Calculated properties

According to PW91, Ge3SiO8 [P2/m] (+2% biaxial strain in the (100) plane) has a CBM effective mass of 0.24 m_0.
According to GGA-PBEsol, trigonal CaAgGaSb2 [P3m1] (+1% biaxial strain in the (10-10) plane, other dimensions held) has an average nearest-neighbor distance of 2.808 Å, a minimum distance from Ga to its nearest neighbors of 2.691 Å and a largest Ga–ligand distance in the first coordination shell of 2.823 Å.
According to GGA-PBEsol, tetragonal BaCaTi2O6 [P4/mmm] (+1% uniaxial strain along [110]) (remark: doubtful) has a hole effective mass (harmonic mean over directions) of 1.171 m_0.
At the B3LYP level, hexagonal RuGe [P6_3/mmc] (started as wurtzite) shows a computed band gap of 0.0 eV. As measured, RuGe (B20 cubic, P213) has a band gap of 0.15 eV (ceramic, electrical resistivity).
According to HSE06@PBE, rock-salt LiH (-3% biaxial strain in the (111) plane) has a computed Eg^dir of 3.927 eV.
At the PET-OMat-S (machine-learned potential) level, Tl2MgZnH6 [Fm-3m] shows an isotropic shear modulus μ (Hill approximation) of 19.89 GPa, a modulus of elasticity (Hill average) of 51.92 GPa, a C11 of 62.69 GPa, a C12 of 35.34 GPa and a C44 of 25.56 GPa.
At the PBE0@PBE level, tetragonal SnMgO2 [P4mm] (at 8 GPa) shows a computed Eg^dir of 3.305 eV.
According to r²SCAN, rhombohedral Li8TiO6 [R-3] (remark: doubtful: it includes the strain energy of another functional's geometry) has an E_form of -2.4 eV/atom.
According to GGA-PBEsol, cubic Ac2ZnSn [Fm-3m] has a compression modulus of 49 GPa.
At the PET-OMat-S (machine-learned potential) level, trigonal PbSiC2 [P3m1] (-0.5% biaxial strain in the (10-10) plane) shows an energy difference ΔE with respect to the unstrained lattice of 0.726 meV/atom and a direction-averaged in-plane stress σip (positive for tension) of -1.643 GPa.
At the PET-OMat-S (machine-learned potential) level, HfSnS4 [Pc] shows a lowest zone-centre optic mode frequency (negative when imaginary) of 58.37 cm⁻¹.
According to HSE06@PBE, In2TeS [Cm] has a computed band gap of 1.2 eV.
According to GGA-PBE, tetragonal InHF2 [P4/mmm] (-2.4% biaxial strain in the (001) plane, other dimensions held) has a computed Eg^dir of 2.662 eV.
According to GGA-PBE, tetragonal Ba2GaTaO6 [P4/mmm] has an E_form of -2.7 eV/atom.
At the LDA level, trigonal Se [P3_221] (-2.4% biaxial strain in the (0001) plane) shows a lowest zone-centre optic mode frequency (negative when imaginary) of 135.2 cm⁻¹.
At the PET-OMat-S (machine-learned potential) level, orthorhombic InAl2N3 [Cmc2_1] (+1.5% uniaxial strain along [001], other dimensions held) shows an energy difference ΔE with respect to the unstrained lattice of 2.274 meV/atom and a σ_uniaxial (tensile > 0) of 3.959 GPa.
At the PET-OMat-S (machine-learned potential) level, orthorhombic SrTiO3 [Amm2] shows an atomic volume of 12 Å³/atom. Measurements on SrTiO3 (Pm-3m) find a volume of 11.91 Å³/atom (diffraction).
At the GGA-PBE level, monoclinic ZnMnTe2 [Cm] shows an atomic volume of 31 Å³/atom.
According to PBE+U, tetragonal Gd2CdO2Se2 [P4_2/nmc] has an E_form of -2.6 eV/atom.
At the GGA-PBE level, AgBS2 [I-42d] shows a computed band gap of 2.1 eV.
According to r²SCAN, tetragonal BaCaNb2O6 [P4/mmm] has a D(E) averaged from about 0.2 eV below to about 0.2 eV above EF of 0.236 states/eV per atom.
At the r²SCAN level, ZrSiS [P4/nmm] shows a compression modulus of 133 GPa. In the lab, it shows a bulk modulus of 141 GPa (tetragonal PbFCl-type, high-pressure synchrotron XRD).
At the GGA-PBE level, tetragonal FeGa3 [P4_2/mnm] (on the lattice of IrGa3) shows a computed band gap of 0.5 eV.
At the WC level, rhombohedral PbHgTe2 [R-3m] shows a D(E) averaged from about 0.2 eV below to about 0.2 eV above EF of 0.360 states/eV per atom and an average Fermi velocity of 6.500 10⁵ m/s.